Calculated properties

We ran r2SCAN on TiRhAl in Pnma and found that its formation energy per atom is -0.84 eV atom⁻¹.
We ran r2SCAN on NaRh₂H₆ in P6̄m2, no. 187 and found that its formation energy per atom is 0.00 eV atom⁻¹.
We ran PBEsol on LaGa₂ in P6/mmm, no. 191 and found that its formation energy per atom is -0.72 eV atom⁻¹. Experiment gives it a formation enthalpy of -207.6 kJ/mol (298 K, direct synthesis calorimetry).
We ran PBE on YH₂ in Cmce, no. 64 and found that its formation energy per atom is -0.56 eV atom⁻¹. Experimentally, YH2 (Fm-3m) has a formation enthalpy of -228 kJ/mol.
When LaAgTc₂O₆ in Pmma, no. 51 is calculated with r2SCAN, the formation energy per atom is -1.98 eV atom⁻¹.
When SrP₂O₃N₂ in Cm, no. 8 is calculated with PBE, the formation energy per atom is -1.77 eV atom⁻¹.
We ran PBE+U on MnCrO₄ in P2₁/c, no. 14 and found that its formation energy per atom is -1.87 eV atom⁻¹.
We ran r2SCAN+rVV10 on Na₂Fe₂OS₂ in I4/mmm, no. 139 and found that its formation energy per atom is -1.10 eV atom⁻¹.
When orthorhombic Ca₂Ge is calculated with r2SCAN, the formation energy per atom is -0.73 eV atom⁻¹.
When MnOF in Pna2₁, no. 33 is calculated with r2SCAN+U, the formation energy per atom is -2.33 eV atom⁻¹.
When TlCd₂SbTe₄ in R3̄m, no. 166 is calculated with r2SCAN+rVV10, the formation energy per atom is -0.33 eV atom⁻¹.
When K₂Mn₃S₄ in P2/c, no. 13 is calculated with r2SCAN+rVV10, the formation energy per atom is -1.30 eV atom⁻¹.
When K2AgCuF6 in P21/m is calculated with r2SCAN, the formation energy per atom is -2.23 eV atom⁻¹.
When Ba2PbI6 in P-3 is calculated with vdW-DF-cx, the formation energy per atom is -1.45 eV atom⁻¹.
We ran r2SCAN+U on zinc-blende CoO in F-43m and found that its formation energy per atom is -1.23 eV atom⁻¹. Experimentally, CoO (Fm-3m) has a formation enthalpy of -56.9 kcal/mol (298 K).
When LiCaSn in P6̄m2, no. 187 is calculated with r2SCAN, the formation energy per atom is -0.64 eV atom⁻¹.
We ran PBE on LiYSe2 in R-3m and found that its formation energy per atom is -1.72 eV atom⁻¹.
We ran r2SCAN on Sc₃SnN in Pm3̄m, no. 221 and found that its formation energy per atom is -1.29 eV atom⁻¹.
We ran r2SCAN+rVV10 on MgSn(OH)₆ in R3, no. 146 and found that its formation energy per atom is -1.55 eV atom⁻¹.
We ran r2SCAN on Zn₂GeON₂ in Cmc2₁, no. 36 and found that its formation energy per atom is -0.75 eV atom⁻¹.
We ran r2SCAN+rVV10 on Cs₂P₄S₁₁ in P1, no. 1 and found that its formation energy per atom is -0.55 eV atom⁻¹.
We ran r2SCAN+D4 on Y₂NI₂F in Pccm, no. 49 and found that its formation energy per atom is -2.45 eV atom⁻¹.
We ran r2SCAN on TlBa₂TaO₆ in C2/m, no. 12 and found that its formation energy per atom is -2.68 eV atom⁻¹.
We ran r2SCAN+U on CsNi2F8 in P2/m and found that its formation energy per atom is -1.97 eV atom⁻¹.
When Mg(HF₂)₂ in P4/nbm, no. 125 is calculated with r2SCAN+rVV10, the formation energy per atom is -2.55 eV atom⁻¹.
When BiTh3Se4Br in Pm is calculated with HSEsol, the formation energy per atom is -1.72 eV atom⁻¹.
We ran HSE06 on U₄CPS₂ in R3̄m, no. 166 and found that its formation energy per atom is -1.54 eV atom⁻¹.
When LiCo₂Mn₃O₈ in Cm, no. 8 is calculated with r2SCAN, the formation energy per atom is -1.84 eV atom⁻¹.
When Mn₃SnSe₅ in C222₁, no. 20 is calculated with r2SCAN+rVV10, the formation energy per atom is -0.71 eV atom⁻¹.
When Ca₅Ir₂Ge in I4/mcm, no. 140 is calculated with r2SCAN, the formation energy per atom is -0.48 eV atom⁻¹.
When Bi₂ThO₄Se in P4/mmm, no. 123 is calculated with r2SCAN, the formation energy per atom is -2.19 eV atom⁻¹.
We ran r2SCAN on V₃Co₂P in Fd3̄m, no. 227 and found that its formation energy per atom is -0.37 eV atom⁻¹.